Simulation summary

r2SCAN meta-GGA run on CuPtSb (space group F-43m), (110) surface, 12.9 Å film finished: density of states within about 0.2 eV of the Fermi energy = 0.451 states/eV per atom
r2SCAN meta-GGA run on Co2Mo2W(110) surface (space group I4mm, No. 107), thickness t = 4.4 Å finished: density of states within about 0.2 eV of the Fermi energy = 1.074 states/eV per atom, spin polarisation of the electronic states near the Fermi level = -26.27 %, maximum spin magnetic moment on a single atom = 1.151 μ_B
SOGGA run on Co3Ni2Pd(11-20) surface (space group P3m1, No. 156), thickness t = 5.1 Å finished: density of states within about 0.2 eV of the Fermi energy = 1.311 states/eV per atom, spin polarisation of the electronic states near the Fermi level = -76.68 %, maximum spin magnetic moment on a single atom = 1.970 μ_B
r2SCAN+D3(BJ) run on Mg2PdGa3 (space group P63/mmc), (10-10) surface, 13.6 Å film finished: density of states within about 0.2 eV of the Fermi energy = 0.248 states/eV per atom
GGA-PBEsol run on Mo6Nb(10-10) surface (space group R-3, No. 148), thickness t = 3.4 Å finished: density of states within about 0.2 eV of the Fermi energy = 1.329 states/eV per atom
GGA-PBEsol run on BiNiTe(110) surface (space group Pmn2_1, No. 31), thickness t = 12.7 Å finished: density of states within about 0.2 eV of the Fermi energy = 0.584 states/eV per atom
r2SCAN+D3(BJ)+SOC run on MoIr5Al4 (space group P4/mmm) finished: density of states within about 0.2 eV of the Fermi energy = 0.276 states/eV per atom
GGA-PBEsol run on BiPu (space group Fm-3m, No. 225) (remark: not the ground state) finished: density of states within about 0.2 eV of the Fermi energy = 4.611 states/eV per atom, average band velocity magnitude at E_F = 0.686 10⁵ m/s, spin polarisation of the electronic states near the Fermi level = 95.28 %, maximum spin magnetic moment on a single atom = 4.942 μ_B; vs observed: ordered moment = 0.5 μB (for Pu)